1. Fe3IrSi4 (R3): DFT-r2SCAN (remark: the magnetic order is undecided) magnetization M 0.00 μB per atom
2. ScGa2 (Imma): DFT-r2SCAN magnetization M 0.00 μB per atom
3. Li4Cr2Ti3V3O16 (Cm): r²SCAN+U (remark: the magnetic order is undecided) magnetization M 0.04 μB per atom
4. DyAgSb2 (P4/nmm): r²SCAN+rVV10 (remark: 4f moments left out) magnetization M 0.00 μB per atom [experiment: saturation moment per atom 2.525 μB (in a saturating field, in the basal plane, 2 K, magnetisation)]
5. Cu2HgSiTe2Se2 (Fmm2): r²SCAN+rVV10 magnetization M 0.00 μB per atom
6. SnB4O7 (Pmn21): DFT-HSE06 magnetization M 0.00 μB per atom
7. Sr2CaO3 (Fddd): DFT-r2SCAN magnetization M 0.00 μB per atom
8. Zn2InGaO5 (R3m): DFT-r2SCAN magnetization M 0.00 μB per atom
9. SiAsN3 (P21): r²SCAN+rVV10 magnetization M 0.00 μB per atom
10. Ag8Hf4TaO4(PO4)7 (P1): r²SCANh magnetization M 0.00 μB per atom
11. RbAg2In3 (Cmcm): DFT-r2SCAN magnetization M 0.00 μB per atom
12. ScZr3Sb2 (P4/nmm): DFT-r2SCAN magnetization M 0.00 μB per atom
13. NiAlGe (F-43m): r²SCAN+rVV10 magnetization M 0.00 μB per atom
14. Ca3PbS4 (Pmmm): optB86b-vdW magnetization M 0.00 μB per atom
15. NaCuSe (P4/nmm): r²SCAN+rVV10 magnetization M 0.00 μB per atom
16. Na6HgBi5 (Cmmm): r²SCAN+rVV10 magnetization M 0.00 μB per atom